According to HSE06+D3, C4H5BrN2O in P-1 (-3% biaxial strain in (001), no Poisson relaxation) has a mean distance to the closest neighbouring atom of 1.224 Å, a smallest first-neighbour distance of carbon of 1.086 Å and a maximum distance from C to its first-shell neighbors of 1.470 Å.

At the r²SCAN+rVV10 level, Mo4VSTe9 in Cm shows a density of electronic states g(E) within roughly 0.4 eV on either side of the Fermi level of 0.370 states/eV per atom.

At the PBEsol+SOC level, Ti5Au7 in C2/m shows a net magnetic moment μ of 0.09 μB/atom.

According to HSE06 hybrid DFT, MgCu7S5Se3 in P3m1 (+1.5% biaxial strain in (0001), no Poisson relaxation) has a density of electronic states g(E) within roughly 0.4 eV on either side of the Fermi level of 0.629 states/eV per atom.

At the WC level, Pd2AsTe in P-6m2 shows a theoretical band gap of 0.00 eV.

At the DFT (PBEsol) level, YAu2Sn in Fm-3m shows a mass per unit volume of 12.00 g cm⁻³, a mean distance to the closest neighbouring atom of 3.001 Å, an a of 6.931 Å and an average distance from the Y site to its 8 nearest neighbors of 3.001 Å.

At the MS-PBEl level, TiNi3 in Pmmn (remark: doubtful: the average over energy may be far from the value at the Fermi level itself, and can even change the other way) shows a density of electronic states g(E) within roughly 0.2 eV on either side of the Fermi level of 0.479 states/eV per atom.

At the r2SCAN meta-GGA level, Pb4Sn3S6Se in Cm (ε_[010] = -2%, uniaxial) shows a strain energy of 2.159 meV atom⁻¹ and a uniaxial stress (+ tensile, − compressive) of -1.263 GPa.

According to r2SCAN meta-GGA, Cr2NiAg in P4/mmm has a B0 of 110 GPa.

At the DFT (PBEsol) level, Y3ScGa4O12 in Pm shows an effective mass of electrons of 0.49 m0.

At the PET-MAD-S 1.6 (machine-learned potential) level, FrRb2TaTe4 in P-42c (P222-ordered, unlike-pair fraction 33%) shows a formation energy per atom of -0.96 eV/atom.

According to WC, Hf3Sn in Cmcm has a density of electronic states g(E) within roughly 0.2 eV on either side of the Fermi level of 0.731 states/eV per atom.

At the DFT (PBEsol) level, Co6PtGe4 in P3m1 (-1.5% (0001) biaxial strain) shows an a of 3.890 Å, a length of lattice vector c of 10.59 Å, a mass per unit volume of 10.04 g cm⁻³, a mean distance to the closest neighbouring atom of 2.328 Å, a smallest first-neighbour distance of cobalt of 2.249 Å and a maximum distance from Co to its first-shell neighbors of 3.101 Å.

According to mBEEF, RuPtAl2 in Cmcm has a density of electronic states g(E) within roughly 0.4 eV on either side of the Fermi level of 0.304 states/eV per atom.

At the r2SCAN meta-GGA level, ZrZnPbAl in Pmmm shows an elastic Debye temperature θD of 252.0 K.

According to PET-OMat-S (machine-learned potential), Ti3AuIn2 in P4/mmm (+3% (001) biaxial strain) has a volume per atom of 19.0 A^3/atom.

According to r2SCAN meta-GGA, ScTe in P63/mmc has a density of electronic states g(E) within roughly 0.2 eV on either side of the Fermi level of 0.599 states/eV per atom.

According to MACE-MPA-0+D3(BJ) (machine-learned potential), Ba2LaRuO6 in R-3 (+3% uniaxial strain along [0001]) has a volume per atom of 16.0 A^3/atom. As measured, unstrained Ba2LaRuO6 (P-1) has a volume of 15.59 Å³/atom (diffraction).

At the r2SCAN meta-GGA level, Cu3NiAl6 in Amm2 (remark: doubtful: it includes the strain energy of another functional's geometry) shows a formation energy per atom of -0.21 eV/atom.

According to PET-OMat-S (machine-learned potential), Co3Ni2 in P4/mmm (+2.25% (110) biaxial strain) has a strain energy of 6.770 meV atom⁻¹ and an average in-plane stress (tensile positive) of 4.193 GPa.

At the r2SCAN meta-GGA level, GaAl4PAs4 in R3m shows an effective mass of electrons of 0.34 m0.

According to HSE06 hybrid DFT, CdZn5Se4Te2 in P31m (+1.6% biaxial strain in (0001), no Poisson relaxation) has a mean distance to the closest neighbouring atom of 2.542 Å, a smallest first-neighbour distance of selenium of 2.491 Å and a maximum distance from Se to its first-shell neighbors of 2.706 Å.

At the HSE06 hybrid DFT level, BaYCu2Si2 in P-3m1 shows a density of electronic states g(E) within roughly 0.2 eV on either side of the Fermi level of 0.387 states/eV per atom.

According to PET-MAD-S 1.6 (machine-learned potential), Sn3Ge3C2 in R3m has a volume per atom of 19.5 A^3/atom.